Simulation summary

Calculations on MgHgSnPbP4 in I-4 with HISS+SOC yield a hole mass (harmonic mean over directions) of 0.204 m_e and an energy of mixing from MgHgSn2P4 and MgHgPb2P4 in the I-4 structure of 0.728 meV/atom.

Calculations on MgAlGaSnAs4 in I-4 with DFT-PBEsol yield a mean electron mass of 0.06 m_e.

Calculations on Ti6Nb3NiPd2 in Cmmm (+1.12% shear strain between [100] and [001]) with DFT-HSE06 yield a calculated band gap of 0.00 eV.

With r2SCAN+D3(BJ), we obtain for inverse spinel Mg2SnO4 in Imma a calculated band gap of 3.47 eV.

Calculations on Sc2FeRuIn2 in Amm2 with DFT-HSE06 yield a lowest optical phonon at the zone centre (negative if imaginary) of 115.3 cm⁻¹.

With DFT-r2SCAN, we obtain for PbC2N2S2 in P-1 (remark: doubtful: it includes the strain energy of another functional's geometry) an energy of formation of 0.00 eV/atom. As measured, PbC2N2S2 (C2/c) has a formation enthalpy of 27.5 kcal/mol (298 K).

Calculations on ordered Sn0.4Si0.6 in C2/m with SevenNet-0 (machine-learned potential) yield an energy of formation of 0.13 eV/atom.

With HISS, we obtain for LuTaN2 in P63/mmc (remark: doubtful) a calculated band gap of 0.26 eV.

With HSE06+D3(BJ), we obtain for NbOClBr2 in C2 (-2.4% uniaxial strain along [100], other dimensions held) a calculated smallest direct gap of 3.193 eV, an energy relative to the unstrained cell of 1.263 meV/atom and a uniaxial stress, positive in tension of -0.737 GPa.

With SG4, we obtain for Y3Pd2Ga in P4/mmm a volume of 21.3 Å³/atom.

Calculations on W2MnCr3 in Amm2 with DFT-r2SCAN yield an energy of formation of 0.29 eV/atom.

Calculations on L12 Fe3Pt (-1.2% biaxial strain in the (110) plane) with DFT (LDA) yield a density of states within about 0.2 eV of the Fermi level of 1.296 states/eV per atom, a mean Fermi velocity of 2.816 10⁵ m/s, a spin polarisation near the Fermi level of -40.29 % and a largest spin moment on one atom of 2.586 μB. Experiment gives unstrained Fe3Pt (Pm-3m) an ordered moment of 2.7 μB (for Fe).

With DFT-HSE06, we obtain for L10 MnAl (-0.5% uniaxial strain along [100]) (remark: doubtful; without LO-TO splitting) a top optical phonon of 268 cm-1.

Calculations on MnP-type PtGe in Pnma with DFT-r2SCAN yield a volume of 16.4 Å³/atom. Experimentally, it has a volume of 16.14 Å³/atom (diffraction).

Calculations on reidite (ZrSiO4) in I41/a (at 10 GPa) with SCAN+rVV10 yield a calculated smallest direct gap of 4.962 eV.

Calculations on Ba3HfSnPbO9 in P3m1 with DFT-HSE06 yield a calculated band gap of 3.00 eV.